Computed values

GeO₈Th₃ (I-42m)
functional: r²SCAN
cell volume per atom: 14.2 Å³/atom

C₁₅Co₁₆O₄₈Si (R32)
functional: r²SCAN+U
cell volume per atom: 9.5 Å³/atom

AsCuGeS (R3m)
functional: HSE06
cell volume per atom: 20.3 Å³/atom

KLiS (P4/nmm)
functional: r²SCAN
cell volume per atom: 21.5 Å³/atom

Ta₂W₃ (P4/nmm), without spin polarization
functional: r²SCAN
cell volume per atom: 16.6 Å³/atom

BaOsGa3 (Pm-3m)
functional: PBEsol
cell volume per atom: 22.4 Å³/atom

PbPd₄Sb₃ (Imm2)
functional: r²SCAN
cell volume per atom: 21.0 Å³/atom

LaNi₄Pt (F-43m)
functional: r²SCAN
cell volume per atom: 14.5 Å³/atom

GeO₅SrTi (P2₁/c)
functional: r²SCAN
cell volume per atom: 12.8 Å³/atom
experimental value: volume = 12.75 Å³/atom (diffraction)

MgO₉Sr₃Ta₂ (P-3m1)
functional: r²SCAN
cell volume per atom: 12.8 Å³/atom

S₃TeY₄ (P6₃/mmc)
functional: r²SCAN
cell volume per atom: 23.0 Å³/atom

GaTi₆₃ (Fmm2)
functional: r²SCAN
cell volume per atom: 17.2 Å³/atom